crystal; space group; system; lab value; method; remark; result
ZnSnCl6; P312; -; -; mTASK; doubtful; orientationally averaged effective hole mass (harmonic average) 1.276 m₀
rhombohedral Sr3Rh7Cu2; R-3m, rhombohedral; pressure: 10 GPa; -; r²SCAN; -; ΔV/V -6.425 %
Ba2SrCdTe4; Imma; Imma order with 62% unlike pairs; -; r²SCAN; -; formation energy from the elements -1.6 eV per atom
rhombohedral NaIn4I5; R-3m, rhombohedral; biaxial ε∥ = +1.2%, (0001) plane; -; HSE06; -; theoretical Eg (direct) 2.085 eV
monoclinic GaAl7P2As6; Pm, monoclinic; -; -; PBEsol; -; V/N 22 Å3/atom
HfFePtSi2; I-4m2; -; -; r²SCAN; -; formation energy from the elements -0.7 eV per atom
Al2NbVO8; Pmma; -; -; HSE06; -; V/N 11 Å3/atom
orthorhombic LiHS; Pmc21, orthorhombic; -; LiHS (phase not stated): formation enthalpy = -254.4 kJ/mol; r²SCAN; -; formation energy from the elements -0.9 eV per atom
NaAgI6; P-1; -; -; r²SCAN; -; V/N 45 Å3/atom
AgAlSe2; Ibam; -; -; r²SCAN; -; formation energy from the elements -0.7 eV per atom
wolframite-type ZnMoO4; -; -; -; B3PW91; -; "strong-absorption onset (α = 10 μm⁻¹) 4.566 eV; R at 589 nm 16.70 %; refractive index at a wavelength of 589 nm 2.382; k (589 nm) 0.000; refractive index at a wavelength of 193 nm 2.077; k (193 nm) 1.694"
hexagonal K2NaBi; P63/mmc, hexagonal; -; -; BEEF-vdW; -; formation energy from the elements -0.4 eV per atom
monoclinic Sn3SeSTe; C2/c, monoclinic; -; -; r²SCAN; -; mean Sn-site bond distance (CN = 6) 3.041 Å
Hg2CdTe3; I4/mmm; -; -; MS-PBEl; doubtful: it includes the strain energy of another functional's geometry; formation energy from the elements -0.1 eV per atom
Ge2Bi2Te5; P1; -; -; optB88-vdW; -; theoretical energy band gap 0.2 eV
stannite-type Cu2HgSnS4; -; pressure: 8 GPa; -; MS1; -; V/N 20 Å3/atom
KS; P63/mmc; started as NiAs type; -; PET-OMat-S (machine-learned potential); doubtful: it relaxed to a cell whose proportions differ from the given one's by over 8%; V/N 32 Å3/atom
rhombohedral Be2Mg3Se2Te3; R3m, rhombohedral; biaxial ε∥ = +1%, (0001) plane; -; PET-OMat-S (machine-learned potential); -; V/N 27 Å3/atom
BaPbUCoO6; P4/nmm; -; -; PBEsol+SOC; -; "maximum site-projected spin moment 2.376 μB; largest magnitude of the atomic orbital moment μL 0.163 μB; ΔE vs. F-43m order 40.88 meV/atom"
monoclinic LiCdInTe2Se; Cm, monoclinic; -; -; evGW@r2SCAN; -; theoretical energy band gap 2.4 eV
Cr3NbHf2N6; P3m1; at 5 GPa; -; HSEsol; -; total magnetic moment per atom 0.6 μB per atom
MgInSnSb; P4mm; +0.75% uniaxial strain along [001]; -; PET-MAD-S 1.6 (machine-learned potential); -; V/N 26 Å3/atom
tetragonal Ba2Pt4Sn3Bi; P-4m2, tetragonal; -; -; r²SCAN; -; V/N 25 Å3/atom
trigonal LaSrZn2Sn2; P-3m1, trigonal; -; -; vdW-DF3-opt2; -; theoretical energy band gap 0.0 eV
orthorhombic UGe2; Cmmm, orthorhombic; biaxial ε∥ = +3%, (100) plane; unstrained UGe2 (Cmmm): saturation moment per atom = 0.467 μB; r²SCAN; -; total magnetic moment per atom 0.7 μB per atom
monoclinic PtPdSi2; P21/m, monoclinic; biaxial ε∥ = -1%, (100) plane; -; PBEsol; -; "density of states within about 0.2 eV of the Fermi energy 0.240 states/eV per atom; ΔE vs. the undeformed cell 2.852 meV/atom; mean in-plane stress (negative in compression) -2.936 GPa"
HfPdSi; Pnma; +1.5% biaxial strain in the (001) plane; -; r²SCAN; -; "longest Pd–neighbour distance in the first coordination sphere 3.124 Å; out-of-plane strain normal to (001) -1.034 %"
orthorhombic SrLaCuS3; Cmcm, orthorhombic; [010] axis strained uniaxially by +0.8%; unstrained SrLaCuS3 (alloy, Pnma): band gap = 1.86 eV (diffuse reflectance); HSE06; -; theoretical energy band gap 2.3 eV
monoclinic Ca2LaInS4; P2/m, monoclinic; -; -; HSE06; -; theoretical Eg (direct) 1.141 eV
tetragonal BaWO4; -; biaxial ε∥ = -1%, (100) plane; -; PBEsol; -; "ΔE vs. the undeformed cell 1.004 meV/atom; mean in-plane stress (negative in compression) -0.730 GPa"
hexagonal ScPtNiGa; P63mc, hexagonal; -; -; PET-OMat-S (machine-learned potential); -; K0 126 GPa
BaAl2SnO6; P4/mmm; at 8 GPa; -; BEEF-vdW; -; V/N 11 Å3/atom